DFT results

Mo (molybdenum), (001)-oriented surface, 6.3 Å slab / PBE / DOS within ~0.2 eV of E<sub>F</sub> 1.304 states/eV per atom
GdGaO<sub>3</sub> (gadolinium orthogallate) in C2/m, monoclinic, (001)-oriented surface, 17.3 Å slab / PBEsol / mean NN distance 1.951 Å / film thickness measured between the outermost atomic centers 16.17 Å / shortest interatomic distance 1.776 Å
orthorhombic platinum silicide in Pnma, orthorhombic / MACE-MPA-0 (machine-learned potential) / mean atomic volume 15.2 Å³/atom [experiment: volume = 14.79 Å³/atom (diffraction)]
TaTiSi<sub>4</sub> in Amm2, orthorhombic, (010)-oriented surface, 5.3 Å slab / r2SCAN+SOC / DOS within ~0.2 eV of E<sub>F</sub> 0.600 states/eV per atom
CsCl-type CuY, neutral copper vacancy, supercell size: 32 atoms / r2SCAN / DOS within ~0.4 eV of E<sub>F</sub> 0.659 states/eV per atom
PtSrGe<sub>3</sub> in I4mm, tetragonal, (100)-oriented surface, 6.7 Å slab / r2SCAN (remark: doubtful: it includes the strain energy of another functional's geometry) / surface formation energy 0.79 J/m^2
GaSb (gallium antimonide), (110)-oriented surface, 12.8 Å slab / LDA / surface formation energy 0.65 J/m^2
AgNi in P4/mmm, tetragonal / rSCAN / calculated band gap E<sub>g</sub> 0.00 eV